PBE predicts that orthorhombic NaTaO3 in Pnma, orthorhombic has a formation energy of -2.67 eV per atom. In the lab, it shows a formation enthalpy of -1378 kJ/mol, or -2.856 eV/atom (orthorhombic perovskite, powder, 298 K, oxide melt solution calorimetry with thermochemical cycle).
SCAN predicts that Zn2Ge2As3P in C2 (remark: doubtful: it includes the strain energy of another functional's geometry) has a formation energy of -0.21 eV per atom.
MACE-MPA-0 (machine-learned potential) predicts that InGaSbAs in R3m, rhombohedral has a formation energy of -0.14 eV per atom.
PBEsol predicts that ordered PbSi1.5Ge2.5 in Imm2, orthorhombic has a formation energy of 0.17 eV per atom.
r2SCAN+D4+SOC predicts that NaHg2 in P6/mmm, hexagonal (remark: doubtful: it includes the strain energy of another functional's geometry) has a formation energy of -0.28 eV per atom. Measurements on it find a formation enthalpy of -75 kJ/mol (at room temperature).
PBE+D3(BJ) predicts that an ultrathin sheet of BiSb5Se3Te6 in Cm, monoclinic (1 ML) has a formation energy of -0.12 eV per atom.
PBE predicts that ordered Sc0.5In0.5N in C2/m, monoclinic has a formation energy of -0.76 eV per atom.
r2SCAN gives Li2CoTiO4 in C2/m, monoclinic (remark: doubtful: it includes the strain energy of another functional's geometry) a formation energy of -2.40 eV per atom.